Formula, Symmetry, System, Theory, Calculated E_gap [eV], measured
Fe3GaO6, R3, +0.5% biaxial strain in the (0001) plane, DFT-LDA, 0.36, -
MgS, #216, -, revPBE, 3.43, -
Ge4SSe2Te, #6, +4.5% uniaxial strain along [001], GW (G₀W₀@PBE), 0.65, -
CdMgTe4Zn2, #8, -, r²SCAN, 1.63, -
Pb4SSe2Te, C2/m, "+2% uniaxial strain along [010], other dimensions held", HSE, 0.78, -
BaIPPb, #25, -, B3LYP, 1.00, -
CdCl2-type NiI2, R-3m, -, r²SCAN+rVV10, 1.05, "optical gap 1.58 eV (assuming an indirect gap, at 7 K, from a Tauc plot of photocurrent, on a thick exfoliated flake)"
Cs2NbO6Ta, #25, -, GGA-PBE, 1.88, -
HfO8Sn3, #121, at 10 GPa, GGA-PBEsol, 2.07, -
tetragonal BaC2, #139, -, GGA-PBE, 1.63, -
rhombohedral perovskite KNbO3, -, at 2 GPa, GW (G₀W₀@PBE), 3.27, -
sulvanite Cu3S4V, #215, -, GGA-PBE, 1.02, band gap 1.3 eV (infrared absorption edge)
ordered InTe0.5Se0.5, #156, -, r²SCAN+D3(BJ), 0.54, -
C2HfN2Nb2Ti, #156, -, r²SCAN, 0.00, -
PbZnSSe, R3m, on the lattice of PbSnSSe, WC, 0.54, -
Ti2Sn3O10, Cmmm, +4.5% shear strain between [001] and [010], r²SCAN, 2.09, -
CdHgSSe, P3m1, -3% biaxial strain in the (0001) plane, B3LYP, 0.99, -
Mo4SSe5Te2, #6, -, DFT-LDA, 0.43, -
C6Nb5Ta, #187, -, r²SCAN, 0.00, -
InSbSeTe2, -, 2D sheet, LAK, 0.86, -
SnGeTe2, Cm, -, GW (G₀W₀@PBE), 0.34, -
ordered Mg0.5Zn0.5O, #156, -, GGA-PBEsol, 1.24, Mg0.5Zn0.5O (alloy): band gap 4.5 eV (film)
Cr3KO8, #12, +2% uniaxial strain along [001], rSCAN, 1.09, -
As2MgSi, #166, -, GGA-PBE, 0.00, As2MgSi (I-42d): band gap 1.83 eV